Simulation summary

Task: estimate the r2SCAN+rVV10 result for substitutional Zn on the In site (Zn_In) (site 1 of 6) in In3AlN4 (#156) (site fraction 1/18) (remark: doubtful).
Answer: net spin moment of the cell 0.268 μB and largest spin moment on one atom 0.051 μB

Q: What does rVV10 give for CaNiAsN (#129)?
A: The density of states within about 0.2 eV of the Fermi level is 0.436 states/eV per atom.

Q: What does DFT (PBEsol) give for Ca2ScPd3 (110) (#123) (t_film = 9.5 Å)?
A: The surface energy is 0.89 J/m2.

Q: What does HSE12s give for Zr4SnPN2 (11-20) (#187) (t_film = 5.0 Å)?
A: The work function is 3.39 eV.

Q: What does HSE06 hybrid DFT give for C substituting for B in Pt3B2 (R-3c) (1 in 16)?
A: The density of states within about 0.4 eV of the Fermi level is 0.130 states/eV per atom.

Task: estimate the DFT (PBEsol) result for Ir2BiO6 (#162) (remark: not the ground state).
Answer: elastic constant C13 109.3 GPa, elastic constant C33 127.7 GPa, elastic constant C44 74.24 GPa, largest spin moment on one atom 0.467 μB, Poisson's ratio (Hill average) 0.323 and longitudinal speed of sound in a polycrystal 4.613 km/s

Q: What does DFT-LDA give for substitutional Sn on the Te site (Sn_Te) in chalcopyrite silver gallium ditelluride (site fraction 1/16)?
A: The theoretical gap between filled and empty levels is 0.000 eV.

Task: estimate the r2SCAN meta-GGA result for Ge substituting for Sb in La3Co3Sb (P63/m) (1 in 4) (remark: doubtful: the cells may differ in a second way, such as a distortion that only some of them made, so their differences needn't come from the stated change).
Answer: lattice constant a 9.589 Å and lattice constant c 4.321 Å

Task: estimate the GFN1-xTB (tight binding) result for a neutral S vacancy (V_S) (next to 3 Zr) in Zr3NbS8 (#166) (24 atoms per supercell).
Answer: density of states within about 0.4 eV of the Fermi level 1.002 states/eV per atom

Task: estimate the r2SCAN+rVV10+SOC result for Ag8CuIn3 (#156).
Answer: density of states within about 0.4 eV of the Fermi level 0.278 states/eV per atom

Task: estimate the DFT (PBEsol) result for MgHg2S3 (#36).
Answer: theoretical band gap 0.72 eV

Q: What does DFT (PBEsol) give for EuI2 (Pnma)?
A: The lattice constant a is 12.06 Å, the lattice constant b is 4.745 Å, the lattice constant c is 8.225 Å, the density is 5.727 g/cm³, the mean distance to the nearest neighbour is 3.238 Å and the shortest distance between two atoms is 3.218 Å.
Measurements on it find a = 12.267, b = 4.888, c = 8.37 Å (293 K, diffraction, on the paper's own axes). Measurements on EuI2 (phase not stated) find a density of 5.5 g/cm³ (298 K).

Task: estimate the r2SCAN meta-GGA result for a neutral Au vacancy (V_Au) in Nb2AuC (#166) (28 atoms per supercell).
Answer: density of states within about 0.4 eV of the Fermi level 0.512 states/eV per atom

Task: estimate the r2SCAN meta-GGA result for RhPt2Sn4 (10-11) (#166) (t_film = 10.9 Å).
Answer: surface energy 0.90 J/m2

Task: estimate the DFT (PBEsol) result for HfV6Sn6 (10-11) (#191) (t_film = 12.4 Å).
Answer: density of states within about 0.2 eV of the Fermi level 0.717 states/eV per atom

Q: What does DFT (PBEsol) give for a neutral Au vacancy (V_Au) (site 1 of 5) in Au14AgAl (#123) (32 atoms per supercell)?
A: The density of states within about 0.4 eV of the Fermi level is 0.300 states/eV per atom.

Q: What does r2SCAN meta-GGA give for Ta5Cr (100) (#12) (t_film = 9.7 Å)?
A: The density of states within about 0.2 eV of the Fermi level is 1.060 states/eV per atom.

Q: What does SOGGA give for substitutional Si on the Bi site (Si_Bi) in SrZnBiF (#129) (site fraction 1/8)?
A: The substitution energy is 0.12 eV.

Task: estimate the MS-B86bl result for substitutional Ge on the As site (Ge_As) (site 1 of 3) in In2Ga4As5Sb (#5) (site fraction 1/10) (remark: doubtful: it includes the strain energy of another functional's geometry).
Answer: substitution energy 1.10 eV

Task: estimate the r2SCAN meta-GGA result for AgIn2AsSe2 (100) (#119) (t_film = 6.4 Å).
Answer: surface energy 0.51 J/m2

Task: estimate the r2SCAN meta-GGA result for substitutional Cd on the Sc site (Cd_Sc) in MgY2ScC (#123) (site fraction 1/6).
Answer: lattice constant a 5.037 Å, lattice constant c 4.512 Å, mean distance from the doped site to its 2 nearest neighbours 2.296 Å and change in volume per atom -0.623 %

Task: estimate the HSE06 hybrid DFT result for Nb5Ru (110) (#123) (t_film = 6.8 Å).
Answer: density of states within about 0.2 eV of the Fermi level 0.922 states/eV per atom

Task: estimate the DFT (PBEsol) result for neutral antisite Al on the Ga sublattice (Al_Ga) (site 5 of 5) in Ga5AlAs3Sb3 (#6) (24 atoms per supercell).
Answer: theoretical gap between filled and empty levels 0.000 eV

Q: What does rev-vdW-DF2 give for IrAsTe (010) (#29) (t_film = 12.3 Å)?
A: The ionization energy is 5.20 eV.

Q: What does HSE06 hybrid DFT give for a neutral Pt vacancy (V_Pt) (site 2 of 3) in Pt5Cu6Zn (#71) (36 atoms per supercell)?
A: The density of states within about 0.4 eV of the Fermi level is 0.317 states/eV per atom.

Q: What does r2SCAN meta-GGA give for ZrAsS (100) (#71) (t_film = 5.4 Å)?
A: The theoretical band gap is 0.00 eV.

Q: What does r2SCAN meta-GGA give for substitutional Sn on the Bi site (Sn_Bi) in PtPb3Bi (#136) (site fraction 1/8)?
A: The density of states within about 0.4 eV of the Fermi level is 0.406 states/eV per atom.

Task: estimate the HSE06 hybrid DFT result for substitutional Ti on the Nb site (Ti_Nb) (14-fold site) in Ta2Nb2W7Mo (#156) (site fraction 1/6).
Answer: substitution energy 0.24 eV

Task: estimate the r2SCAN meta-GGA result for a neutral Ce vacancy (V_Ce) (14-fold site) in Ce5Fe2B6 (#166) (relative to the pure elements, supercell of 52 atoms) (remark: doubtful: this method may have relaxed the cell to another structure than the given one).
Answer: formation energy 2.20 eV

Q: What does HSE06 hybrid DFT give for SrPtWO6 (#149)?
A: The volume is 14.1 Å³/atom.

Task: estimate the SOGGA result for PtNiCu6 (010) (#12) (t_film = 7.3 Å) (remark: doubtful).
Answer: density of states within about 0.2 eV of the Fermi level 0.536 states/eV per atom

Q: What does BEEF-vdW give for NaAcPb2S4 (100) (#139) (t_film = 11.8 Å) (remark: doubtful: it includes the strain energy of another functional's geometry)?
A: The surface energy is 0.35 J/m2.